First-principles data

As measured, K (Im-3m) has a volume of 75.62 Å³/atom (diffraction).
Task: estimate the optB88-vdW result for K [Im-3m].
Answer: volume per atom 72.2 Å3/atom

Q: What does DFT-LDA give for tetragonal Co2ZrSi2 [I4/mmm] (at 5 GPa)?
A: The volume per atom is 12.6 Å3/atom.

Q: What does rev-vdW-DF2 give for cubic LiRhIn2 [Fm-3m]?
A: The volume per atom is 17.4 Å3/atom.

Q: What does DFT (PBE) give for trigonal K2PtC2 [P-3m1]?
A: The volume per atom is 24.3 Å3/atom.

Task: estimate the PET-OMAD-S (machine-learned potential) result for tetragonal In3NAs2 [I-4m2].
Answer: volume per atom 23.3 Å3/atom

In experiments on K2PdBr4 (P4/mmm), the volume is 33.79 Å³/atom (diffraction).
Task: estimate the PET-MAD-S 1.6 (machine-learned potential) result for K2PdBr4 [P4/mmm].
Answer: volume per atom 33.9 Å3/atom

When unstrained CaCN2 (R-3m) is measured, the volume is 14.54 Å³/atom (diffraction).
Q: What does DFT (PBEsol) give for rhombohedral calcium cyanamide [R-3m] (under biaxial strain of +1.5% in the (0001) plane)?
A: The volume per atom is 14.6 Å3/atom.

Measurements on unstrained SiC (F-43m) find a volume of 10.35 Å³/atom (diffraction).
Q: What does RPBE give for 3C-SiC [F-43m] (+3% biaxial strain in the (110) plane)?
A: The volume per atom is 11.2 Å3/atom.

Q: What does MACE-MPA-0 (machine-learned potential) give for trigonal MoVC2 [P-3m1]?
A: The volume per atom is 10.0 Å3/atom.

Measurements on K2Te (Fm-3m) find a volume of 45.15 Å³/atom (diffraction).
Task: estimate the PBEsol+D3(BJ) result for cubic potassium telluride [Fm-3m].
Answer: volume per atom 41.1 Å3/atom

When CaMg2As2 (P-3m1) is measured, the volume is 23.26 Å³/atom (diffraction).
Task: estimate the PET-OMat-S+D3(BJ) (machine-learned potential) result for trigonal CaMg2As2 [P-3m1].
Answer: volume per atom 22.6 Å3/atom

Task: estimate the DFT (PBEsol) result for TiAlN [I-4m2].
Answer: volume per atom 11.7 Å3/atom